Simulation summary

Calculations on Rb₂NaZrOF₅ [I4mm, no. 107] with LDA yield a volume of 15.4 Å³/atom.

Calculations on HfVS₂Te₂ [P3̄m1, no. 164] (in the HfSnS₂Te₂ lattice) with rVV10 (remark: without LO-TO splitting) yield a highest Γ-point phonon frequency of 210 cm⁻¹.

Calculations on MgSe₂ [R3̄m, no. 166] with r²SCAN yield a minimum optical phonon frequency ω_min at the Γ point (imaginary modes negative) of 93.23 cm⁻¹.

Calculations on K2NiF4-type dicalcium silicate [I4/mmm, no. 139] ([110] axis strained uniaxially by +0.8%) with PBEsol (remark: without LO-TO splitting) yield a highest Γ-point phonon frequency of 726 cm⁻¹.

With PBEsol, we obtain for AlPO₄ (aluminum phosphate) [P2₁, no. 4] a minimum optical phonon frequency ω_min at the Γ point (imaginary modes negative) of 27.99 cm⁻¹.

Calculations on ScSbGa₂O₆ [Pcc2, no. 27] with HSEsol+SOC yield a theoretical VBM–CBM gap of 3.37 eV.

Calculations on YScAuAg [P4mm, no. 99] with PBEsol (remark: without LO-TO splitting) yield a highest Γ-point phonon frequency of 206 cm⁻¹.

With PBEsol, we obtain for Nb₂PbC [P6₃/mmc, no. 194] (in the Nb₂GaC lattice) a minimum optical phonon frequency ω_min at the Γ point (imaginary modes negative) of 68.97 cm⁻¹.

With PET-OMAD-S (machine-learned potential), we obtain for WRh₂Al [P4/mmm, no. 123] a volume of 13.8 Å³/atom.

With r²SCAN, we obtain for TaHfMoRh [P4mm, no. 99] a theoretical density of 13.71 g/cm³, an average nearest-neighbor distance of 2.774 Å, a unit-cell edge length a of 3.241 Å, a lattice parameter c of 6.437 Å and a mean Hf-site bond distance (CN = 14) of 3.003 Å.

With r²SCAN, we obtain for Hf₂CrMn₃ [R3̄m, no. 166] (remark: doubtful; without LO-TO splitting) a highest Γ-point phonon frequency of 342 cm⁻¹.

Calculations on AuSn2Sb [R-3m] (+2% biaxial strain in the (0001) plane) with HSE06 yield a near-Fermi-level density of states (DOS, window half-width ≈ 0.2 eV) of 0.391 states/eV per atom, a mean Fermi velocity ⟨vF⟩ of 10.70 10⁵ m/s, a strain energy Es of 3.707 meV/atom and an average in-plane normal stress (+ tensile, − compressive) of 0.768 GPa.

Calculations on GeSb₂S₂Te₂ [R3m, no. 160] with rVV10 yield a c44 of 23.33 GPa and a polycrystalline Poisson's ratio ν (Hill average) of 0.260.

Calculations on LiNiAl₂ [Fm3̄m, no. 225] with HSE06 yield a theoretical VBM–CBM gap of 0.00 eV.

With WC, we obtain for TiIr₂Ga [P4/mmm, no. 123] (remark: doubtful: it includes the strain energy of another functional's geometry) an E_f of -0.70 eV per atom.

With PBEsol+D3, we obtain for Rb₄K₂Au₄BrCl [Imm2, no. 44] an E_f of -0.72 eV per atom.

Calculations on YNi₄Al [Cmmm, no. 65] with PET-OMat-S (machine-learned potential) (remark: without LO-TO splitting) yield a highest Γ-point phonon frequency of 394 cm⁻¹.

With SG4, we obtain for GaAlPAs [R3m, no. 160] (in the InAlPAs lattice) a theoretical VBM–CBM gap of 0.59 eV.

Calculations on HfWMo₂Te₈ [C2, no. 5] with HSE06 yield a theoretical VBM–CBM gap of 0.00 eV.

Calculations on KAuSe₂ [P4/mbm, no. 127] ((100)-plane biaxial strain: -3%) with optB88-vdW (remark: without LO-TO splitting) yield a highest Γ-point phonon frequency of 225 cm⁻¹. In experiments on unstrained KAuSe2 (P4/mbm), the highest zone-centre phonon is 231 cm⁻¹ (far-infrared absorption).

Calculations on HfZrSnN [P6̄m2, no. 187] with PBEsol (remark: without LO-TO splitting) yield a highest Γ-point phonon frequency of 533 cm⁻¹.

With r²SCAN+D3(BJ), we obtain for CsRbLa₂O₄ [P6̄m2, no. 187] ((0001)-plane biaxial strain: +1.5%) a strain energy Es of 5.421 meV/atom and an average in-plane normal stress (+ tensile, − compressive) of 2.817 GPa.

Calculations on SrCaYAgSe4 [P2/m] (+0.8% biaxial strain in the (001) plane) with r²SCAN yield a strain energy Es of 0.977 meV/atom and an average in-plane normal stress (+ tensile, − compressive) of 0.736 GPa.

With PBEsol, we obtain for YVOSe2 [C2/m] (at 5 GPa) (remark: without LO-TO splitting) a highest Γ-point phonon frequency of 493 cm⁻¹.